Calculated properties

According to AM05, RuAl in Pm-3m, #221 (in the unit cell of CoAl) has a DOS near E_F (about ±0.2 eV) of 0.631 states/eV per atom and a Fermi velocity averaged over the Fermi surface of 6.726 10⁵ m/s. At the DFT-PBEsol level, YGa2AlN4 in P-42m shows a volume of 13 Å³ per atom. According to MACE-MPA-0 (machine-learned potential), NiSb2 in Pnnm, #58 ((001) biaxial strain, ε = +1.2%) has a volume of 22 Å³ per atom. As measured, unstrained NiSb2 (Pnnm) has a volume of 20.95 Å³/atom (diffraction). At the PBE+D3(BJ) level, ScSb3STe5 in R3m shows a computed band gap E_g of 0.4 eV. At the DFT (r2SCAN) level, Mo in P63/mmc shows a DOS near E_F (about ±0.2 eV) of 1.176 states/eV per atom, a Fermi velocity averaged over the Fermi surface of 5.406 10⁵ m/s and an energy relative to the face-centred cubic (fcc) structure of 15.57 meV per atom. At the DFT (LDA) level, HfZrSe4 in P-4m2, #115 (remark: doubtful: the gap is so narrow that the bands may be crossed or inverted) shows a computed band gap E_g of 0.1 eV. According to DFT-PBE, a sheet of Ti2SSe3 has a workfunction of 5.4 eV. According to DFT-PBE, Zn2SeTe in P3m1, #156 (under uniaxial strain of -3.6% in the [0001] direction, other dimensions fixed) has a conduction-band effective mass of 0.10 m_0.